Calculated properties

## Rh2Sb (space group Pnma)
PET-OMat-S (machine-learned potential) results
atomic volume: 16 Å^3/atom
expt.: volume 15.89 Å³/atom (diffraction)